Calculated properties

TM predicts that TiRu2Si (Fm-3m) (+1% uniaxial strain along [110], other dimensions held) has a density of states within about 0.2 eV of the Fermi level of 0.020 states/eV per atom, an energy relative to the unstrained cell of 1.610 meV/atom and a uniaxial stress, positive in tension of 4.452 GPa.

r2SCAN+rVV10 gives NbMoTe4 (Amm2) (+1.6% uniaxial strain along [100]) a density of states within about 0.2 eV of the Fermi level of 0.520 states/eV per atom, an energy relative to the unstrained cell of 2.076 meV/atom and a uniaxial stress, positive in tension of 1.596 GPa.

WC predicts that In4NPBi2 (P3m1) (at 2 gigapascals) (remark: doubtful) has a density of states within about 0.2 eV of the Fermi level of 0.443 states/eV per atom.

In the lab, unstrained NiLa2O4 (P42/ncm) shows an ordered moment of 1.7 μB (for Ni, roughly). BEEF-vdW predicts that K2NiF4-type NiLa2O4 (strained +1.8% in shear between [100] and [001]) (remark: not the ground state) has a density of states within about 0.2 eV of the Fermi level of 0.287 states/eV per atom, a spin polarisation near the Fermi level of -59.24 %, a largest spin moment on one atom of 1.019 μB and an energy relative to the unstrained cell of 0.790 meV/atom.

DFT (PBEsol) predicts that Mo2Ti2C3 (R3m) (same cell size and shape as Ti2Cr2C3) has a density of states within about 0.2 eV of the Fermi level of 0.533 states/eV per atom.

GAM gives NiMn4Ta5 (P4/mmm) a density of states within about 0.2 eV of the Fermi level of 0.644 states/eV per atom.

r2SCAN meta-GGA gives Al2Sr3Ge2 (Immm) (biaxially strained by -2.25% in the (100) plane, cell otherwise fixed) a density of states within about 0.2 eV of the Fermi level of 0.266 states/eV per atom, an energy relative to the unstrained cell of 10.69 meV/atom and a mean in-plane stress, positive in tension of -2.696 GPa.

HSE06 hybrid DFT gives Ni2KSe2 (I4/mmm) (remark: doubtful: it relaxed to a cell whose proportions differ from the given one's by over 8%) a density of states within about 0.2 eV of the Fermi level of 0.632 states/eV per atom.

DFT-LDA predicts that Al4Cr3 (I4/mmm) ((001) in-plane biaxial strain of -0.8%) has a density of states within about 0.2 eV of the Fermi level of 0.548 states/eV per atom, a spin polarisation near the Fermi level of -8.45 % and a largest spin moment on one atom of 1.582 μB.

HSE12 predicts that W4CrSc (Cm) has a density of states within about 0.2 eV of the Fermi level of 0.495 states/eV per atom.

DFT (PBEsol) predicts that CuLaO3 (Pm-3m) (at 16 gigapascals) has a density of states within about 0.2 eV of the Fermi level of 0.208 states/eV per atom.

r2SCAN meta-GGA gives In2GaPBi2 (I-4m2) (strained +2.4% in shear between [001] and [110]) a density of states within about 0.2 eV of the Fermi level of 0.040 states/eV per atom, an energy relative to the unstrained cell of 1.696 meV/atom and a shear stress of 0.707 GPa.

r2SCAN-L gives TiAl3-type Pd3Ta (at 10 gigapascals) a density of states within about 0.2 eV of the Fermi level of 0.352 states/eV per atom and a mean Fermi velocity of 5.393 10⁵ m/s.

DFT (PBEsol) predicts that AlAg7 (I4/mmm) has a density of states within about 0.2 eV of the Fermi level of 0.277 states/eV per atom.

r2SCAN meta-GGA predicts that PdSr2RaO5 (Immm) (under uniaxial strain of -1.6% in the [010] direction) has a density of states within about 0.2 eV of the Fermi level of 0.233 states/eV per atom, an energy relative to the unstrained cell of 2.246 meV/atom and a uniaxial stress, positive in tension of -2.751 GPa.

DFT-LDA gives VTaSiC3 (P3m1) a density of states within about 0.2 eV of the Fermi level of 0.485 states/eV per atom.

HISS predicts that La3Cu2Sn4 (C2/m) (-1% biaxial strain in the (100) plane) has a density of states within about 0.2 eV of the Fermi level of 0.313 states/eV per atom, an energy relative to the unstrained cell of 2.800 meV/atom and a mean in-plane stress, positive in tension of -1.726 GPa.

PBEsol+U predicts that Ti4O5 (I4/m) has a density of states within about 0.2 eV of the Fermi level of 0.397 states/eV per atom.

r2SCAN+D3(BJ) gives Sn3Se4 (C2/m) a density of states within about 0.2 eV of the Fermi level of 0.383 states/eV per atom.

WC predicts that In5Ni2Zr (I4/mmm) has a density of states within about 0.2 eV of the Fermi level of 0.367 states/eV per atom.

optB86b-vdW gives Ni5Zn (Cmmm) (under uniaxial strain of +3% in the [100] direction) a density of states within about 0.2 eV of the Fermi level of 1.248 states/eV per atom, a spin polarisation near the Fermi level of -58.95 % and a largest spin moment on one atom of 0.419 μB.

OFR2 gives TiSn2Se5Te (P3m1) a density of states within about 0.2 eV of the Fermi level of 0.232 states/eV per atom.

rVV10 gives rock-salt TaC (Fm-3m) a density of states within about 0.2 eV of the Fermi level of 0.321 states/eV per atom and a mean Fermi velocity of 9.462 10⁵ m/s.

SG4 gives Zn3PtBa (Pm-3m) a density of states within about 0.2 eV of the Fermi level of 0.494 states/eV per atom, a shear modulus (Hill average) of 25.97 GPa, a Young's modulus (Hill average) of 69.48 GPa, an elastic constant C11 of 187.5 GPa, an elastic constant C12 of 13.27 GPa and an elastic constant C44 of 7.87 GPa.